Task: estimate the HSE06 with spin-orbit coupling where it matters, at 300 K result for Li2ThAs2 (P-3m1).
Answer: density-of-states mass of the holes in HSE06 0.49 mₑ

Task: estimate the r2SCAN+rVV10 result for SnGeSe2 (R3m).
Answer: density 5.55 g/cm³, energy above competing phases 37 meV/atom and cohesive energy 3.56 eV/atom

Q: What does r2SCAN, for the best-conducting or the mean polarisation give for Sr2BiO4 (Pbam)?
A: The photon energy at which transitions between bands give an ε2 of 1 for the best-conducting or the mean polarisation is 2.27 eV and the energy of the lowest plasmon for the best-conducting or the mean polarisation is 1.12 eV.

Task: estimate the r2SCAN meta-GGA result for ReCuAl2 (I-4m2).
Answer: density 9.34 g/cm³, energy above competing phases 112 meV/atom, cohesive energy 4.86 eV/atom and states at Fermi level 0.07 per eV per atom

Task: estimate the Ziman's formula (on r2SCAN's electron-phonon coupling, with PBEsol's spin-orbit correction) result for RuTa<sub>3</sub> (Fm-3m, #225) (spin-orbit: if heavy).
Answer: rise of the phonon-limited resistivity with temperature at 300 K in r2SCAN, with any correction for spin-orbit coupling 0.364 % per K

Q: What does HSE06 hybrid DFT give for russellite Bi<sub>2</sub>O<sub>6</sub>W?
A: The theoretical least direct gap is 3.31 eV.

Q: What does r2SCAN meta-GGA give for ordered Rb<sub>0.25</sub>K<sub>0.75</sub>HgSbTe<sub>2.5</sub>Se<sub>0.5</sub> (P1, #1)?
A: The bulk modulus is 13 GPa.

Task: estimate the Boltzmann equation in PET-MAD, on a structure that the potential relaxed and DFT didn't, with S's mass set to 24 result for HgCdZnS3 (Imm2) (temperature: 300, mass of: S, mass: 24.0).
Answer: share of the lattice thermal conductivity that is tunnelling between modes at 300 K by the Boltzmann equation in a learned potential, with one element's mass changed 8.81 %, share of the heat-carrying phonons' scattering that is by four-phonon collisions at 300 K by the Boltzmann equation in a learned potential, with one element's mass changed 24.6 %, free path beyond which half of the heat is carried at 300 K by the Boltzmann equation in a learned potential, with one element's mass changed 8.0 nm, lattice thermal conductivity along a at 300 K by the Boltzmann equation in a learned potential, with one element's mass changed 2.08 W/(m K), lattice thermal conductivity along b at 300 K by the Boltzmann equation in a learned potential, with one element's mass changed 1.95 W/(m K) and lattice thermal conductivity along c at 300 K by the Boltzmann equation in a learned potential, with one element's mass changed 0.61 W/(m K)

Q: What does B3LYP give for O<sub>2</sub>Ti (C2/m, #12)?
A: The volume is 14 Å³ per atom.
When O2Ti (P42/mnm) is measured, the volume is 10.41 Å³/atom (diffraction).

Task: estimate the r2SCAN meta-GGA result for Co<sub>7</sub>Ni (P-6m2, #187).
Answer: theoretical band gap 0.0 eV

Task: estimate the HSE06 hybrid DFT result for K2Ba4Zn5Sn29 (R3m).
Answer: theoretical band gap 0.1 eV

Q: What does r2SCAN meta-GGA give for wurtz-stannite Ag<sub>2</sub>CdGeS<sub>4</sub>?
A: The net magnetic moment is 0.0 μB per atom.

Task: estimate the r2SCAN meta-GGA result for BeMgO<sub>2</sub> (I-42d, #122).
Answer: electronic permittivity by r2SCAN 2.92

Q: What does r2SCAN meta-GGA give for Hg2CdTe2S (Cmc21)?
A: The electron-phonon coupling λ with 0.1 holes per atom in r2SCAN is 0.46, the logarithmic mean energy of the phonons that couple with 0.1 holes per atom in r2SCAN is 4.7 meV, the superconducting temperature by anisotropic theory with 0.1 holes per atom in r2SCAN is 0.3 K and the superconducting temperature with 0.1 holes per atom in r2SCAN is 0.3 K.

Q: What does evGW0 from r2SCAN give for Be2VN3 (Cmc21)?
A: The least direct gap by evGW0 is 3.34 eV.

Task: estimate the perturbation theory (r2SCAN) result for La<sub>2</sub>MoO<sub>6</sub> (I4<sub>1</sub>/acd, #142).
Answer: electronic permittivity, as AMSET was given it 4.2

Q: What does r2SCAN+rVV10 give for ordered Cd<sub>0.5</sub>Zn<sub>0.5</sub>Br<sub>2</sub>(101) surface (I4<sub>1</sub>cd, #110) (remark: may be polar)?
A: The surface energy is 0.4 J/m².

Task: estimate the r2SCAN+rVV10 result for BiF<sub>6</sub>NO (P1, #1) (spin-unpolarized).
Answer: volume 14 Å³ per atom

Q: What does LDA against the same mixture relaxed again give for BeGa<sub>2</sub>GeN<sub>4</sub> (P-42m, #111) (compare: mixture)?
A: The energy in LDA above the mixture of its competing phases is 31 meV per atom.

Q: What does HSE06 hybrid DFT give for K<sub>2</sub>NbO<sub>6</sub>Sb (Fm-3m, #225) (carriers: electrons)?
A: The least vertical distance from the electrons' band to the next, near its edge, in HSE06, up to 5 eV is 0.66 eV.

Task: estimate the r2SCAN+U result for Mo<sub>3</sub>O<sub>14</sub>V<sub>2</sub> (Pna2<sub>1</sub>, #33).
Answer: bulk modulus 46 GPa

Task: estimate the r2SCAN+rVV10 result for TlBiSe2 (P-3m1).
Answer: shear modulus 19 GPa and Young's modulus 51 GPa

Q: What does r2SCAN meta-GGA give for CrO<sub>4</sub>W (C2/m, #12) (temperature: 300)?
A: The share of the heat-carrying phonons' scattering that is by four-phonon collisions at 300 K by the Boltzmann equation in r2SCAN is 2.6 % and the free path beyond which half of the heat is carried at 300 K by the Boltzmann equation in r2SCAN is 82.8 nm.

Task: estimate the PBE0 result for AcNbO<sub>6</sub>Zr (P2/m, #10) (remark: without LO-TO splitting).
Answer: highest zone-center phonon frequency 751 cm⁻¹